Calculated properties

formula & space group & case & method & remark & result & lab value \\
\hline
Ba3CaHf2O8 & P-3m1 & - & SevenNet-l3i5 (machine-learned potential) & - & formation energy -3.0 eV/atom & - \\
SnAl2S4 & #63 & - & DFT-r2SCAN & - & volume 19 Å³/atom & - \\
alpha-Zn3P2 & P42/nmc & -2% biaxial strain in the (001) plane & DFT-PBEsol & - & volume 18 Å³/atom & unstrained Zn3P2 (P42/nmc): volume = 18.59 Å³/atom (diffraction) \\
InSc2S & #166 & - & DFT-PBEsol & - & volume 20 Å³/atom & - \\
pyrite-type platinum pernitride & - & +1.6% biaxial strain parallel to (001) & TASK & - & hole mass (harmonic mean over directions) 0.215 m_e & - \\
Pb8SnSi3 & #156 & - & DFT-HSE06 & doubtful: it includes the strain energy of another functional's geometry & formation energy 0.4 eV/atom & - \\
Sn3TiS6Se2 & #5 & - & DFT (LDA) & doubtful: it includes the strain energy of another functional's geometry & formation energy -0.6 eV/atom & - \\
AgInSe2 (silver indium selenide) & #166 & - & DFT-HSE06 & - & formation energy -0.4 eV/atom & AgInSe2 (I-42d): formation enthalpy = -241.8 kJ/mol \\
Mo3Hf4 & #166 & - & DFT-PBEsol & - & bulk modulus 152 GPa & - \\
Sn2VHfS8 & #156 & -0.5% biaxial strain parallel to (0001) & r2SCAN+D3(BJ) & - & calculated band gap 0.0 eV & - \\
Cu3CoIr4Sr8 & #160 & - & DFT-r2SCAN & - & density of states within about 0.4 eV of the Fermi level 0.574 states/eV per atom; spin polarisation near the Fermi level -17.00 %; largest spin moment on one atom 1.991 μB & - \\
BiCs4PO5 & #8 & - & AM05 & - & calculated band gap 1.8 eV & - \\
TiZr2HfN4 & #47 & - & HSEsol & - & calculated band gap 0.0 eV & - \\
Fe2PdNi5 & Pbam & - & DFT-PBEsol & - & longest distance from Fe to its first shell of neighbours 2.611 Å & - \\
AlB2 & P6/mmm & -2% uniaxial strain along [1-100] & MS1 & - & density of states within about 0.2 eV of the Fermi level 0.126 states/eV per atom; energy relative to the unstrained cell 6.841 meV/atom; uniaxial stress, positive in tension -12.35 GPa & - \\
PdZrCa2O6 & #225 & - & DFT-HSE06 & - & density 4.976 g/cm³; mean distance to the nearest neighbour 2.120 Å; lattice constant a 7.932 Å; mean distance from the Ca site to its 12 nearest neighbours 2.805 Å & - \\